First-principles data

SiBr₂Cl [C2/m], at 1 GPa by GW (G0W0@HSE06) → calculated band gap 7.04 eV
OsRuFe₂P₈ [C2/m], +2% uniaxial strain along [001] by PBEsol (remark: without LO-TO splitting) → maximum zone-center phonon frequency (no LO-TO splitting) 499 cm⁻¹
BiSbO4 [I41/a] by HISS → calculated band gap 4.65 eV
Co₃Al [Fm-3m] by PET-OMat-S (machine-learned potential) → lowest optical-branch frequency at the BZ center (negative for an imaginary mode) 212.3 cm⁻¹
La₂Zn₃Ge [Pmm2] by HSE06 → calculated band gap 0.00 eV
Sc₂InY₃N₆ [P-3m1] by PET-OMAD-S+D3(BJ) (machine-learned potential) → cell volume per atom 12.6 A^3/atom
In₄NP₂Sb [P-4m2] by SevenNet-l3i5 (machine-learned potential) → isotropic shear modulus μ (Hill approximation) 23.60 GPa, polycrystalline Young's modulus (Hill) 62.77 GPa, elastic stiffness c11 97.35 GPa, elastic stiffness c12 41.02 GPa, elastic stiffness c13 50.09 GPa, elastic stiffness c33 77.31 GPa
AgSO₄ (silver(II) sulfate) [P-1] by r²SCAN (remark: without LO-TO splitting) → maximum zone-center phonon frequency (no LO-TO splitting) 1099 cm⁻¹ [measured: AgSO4 (beta, monoclinic CuSO4-related, P21/c): highest zone-centre phonon = 1184 cm⁻¹ (powder, Raman spectroscopy)]
Au₃InSb₂ [I4/mmm] by r²SCAN → lowest optical-branch frequency at the BZ center (negative for an imaginary mode) 14.00 cm⁻¹
In₃WTe₂ [I4/mmm] by PBEsol (remark: doubtful: the cell is unstable against strain in DFT) → elastic stiffness c11 64.66 GPa, elastic stiffness c12 103.4 GPa, elastic stiffness c13 26.49 GPa, elastic stiffness c33 24.38 GPa, elastic stiffness c44 13.76 GPa
SnGe [P-3m1], +1.6% biaxial strain in the (0001) plane by r²SCAN → relative change in the (0001) interplanar spacing -0.749 %
Sc₆NiRu₂Ir₃ [C2/m], +2% uniaxial strain along [010] by PBEsol → cell volume per atom 16.1 A^3/atom
CuAl₂Se₃Br [Cm], on the lattice of CuAl2Se3I by B3PW91 → calculated direct band gap 2.667 eV
SnCdSeTe [P4mm] by r²SCAN → cell volume per atom 28.3 A^3/atom
gamma′-trinickel aluminide, +2% uniaxial strain along [001], other dimensions held by WC → density of states within about 0.2 eV of the Fermi energy 1.079 states/eV per atom, average Fermi velocity 2.157 10⁵ m/s, spin polarisation of the electronic states near the Fermi level -20.48 %, maximum atom-resolved spin moment 0.162 Bohr magnetons [measured: unstrained Ni3Al (cubic Cu3Au type (L1_2), Pm-3m): ordered moment = 0.075 μB (for Ni, magnetisation)]
InSnSb2 [R-3m] by PET-OMat-S (machine-learned potential) → elastic stiffness c44 33.61 GPa, ν_VRH 0.358, aggregate compressional wave velocity VP 3.316 km s⁻¹, polycrystalline transverse sound velocity 1.560 km s⁻¹, θD from elastic constants 170.1 K
Ba₃Ag₂Cd₂As₄ [P-3m1] by r²SCAN → elastic stiffness c44 27.61 GPa, ν_VRH 0.244, aggregate compressional wave velocity VP 3.833 km s⁻¹, polycrystalline transverse sound velocity 2.230 km s⁻¹, θD from elastic constants 243.1 K
ordered InAs₀.₂₅P₀.₇₅ [Pm-3m] by r²SCAN → calculated band gap 0.00 eV
La3NOSeS [Cm] by r2SCAN+D3(BJ)-ATM (remark: doubtful: it includes the strain energy of another functional's geometry) → La₃NOS₂–La₃NOSe₂ mixing energy (C2/m endmembers as reference) 4.905 meV atom⁻¹
In₂AlNP₂ [I-4m2] by SCAN+rVV10 → hole effective mass (harmonic mean over directions) 0.183 m_e
TiNi2In [Fm-3m] by PBEsol → ΔEf -0.38 eV per atom [measured: formation enthalpy = -114 kJ/mol (by high-temperature direct reaction calorimetry)]
MgZn₂S₃ [P3m1] by LDA (remark: doubtful: it includes the strain energy of another functional's geometry) → ΔEf -1.08 eV per atom
Cd₂SnPbBi₄ [I-4] by LDA → cell volume per atom 36.5 A^3/atom
ordered MgIn₀.₅Al₁.₅O₄ [R-3m] by r2SCAN+D3(BJ)-ATM (remark: doubtful: it includes the strain energy of another functional's geometry) → ΔEf -2.96 eV per atom
Hf₂Nb₃Pt [R-3m] by PET-OMAD-S (machine-learned potential) → cell volume per atom 18.6 A^3/atom
Cd₆STe₅ [P-3m1] by r²SCAN → ΔEf -0.43 eV per atom
ordered In₀.₅Al₀.₂₅Ga₀.₂₅S₀.₅Se₀.₅ [Pm] by PET-MAD-S 1.6+D3(BJ) (machine-learned potential) → ΔEf -0.75 eV per atom
K₂BaMnBr₆ [P-3m1] by LDA → maximum atom-resolved spin moment 4.265 Bohr magnetons
ordered Ge₀.₅Si₃.₅C [R3m], at 2 GPa by HSE06 → cell volume per atom 16.0 A^3/atom
NbAl [Pnma] by r²SCAN → density of states within about 0.4 eV of the Fermi energy 0.519 states/eV per atom, ω_max(Γ) of the simulation cell 351.4 cm⁻¹
cubic perovskite BaNbO₃ [Pm-3m] by PBEsol → λ 0.199, electron MFP at 300 K 17.83 nm
Mg4YSc3Ir2 [Amm2], -2.25% biaxial strain in the (010) plane by vdW-DF-cx → density of states within about 0.2 eV of the Fermi energy 0.529 states/eV per atom, strain energy per atom 5.544 meV atom⁻¹, average of the two in-plane principal stresses (tension taken as positive) -1.987 GPa